{"compound": "ordered In₀.₅Al₀.₅P", "space_group": "P-4m2", "method": "r2SCAN meta-GGA", "lowest q = 0 optical phonon frequency ν_opt (minus sign if imaginary) [1/cm]": 63.81, "mean clamped-ion dielectric constant": 8.343, "mean long-wavelength refractive index": 2.888, "experiment": "In0.5Al0.5P (alloy, F-43m): refractive index = 2.9251 (film, at 1735.21 nm, spectroscopic ellipsometry at 1.735 µm)"}
{"compound": "Ga2BP3", "space_group": "P3m1", "system": "-1.5% biaxial strain in the (0001) plane", "method": "r2SCAN meta-GGA", "V/N [Å^3/atom]": 16.9}
{"compound": "ScZr3C", "space_group": "Pm-3m", "method": "DFT-LDA", "remark": "without LO-TO splitting", "highest-frequency Γ mode without LO–TO splitting [1/cm]": 531}
{"compound": "GdSnS", "space_group": "P4/nmm", "method": "HSE06 hybrid DFT", "V/N [Å^3/atom]": 28.6}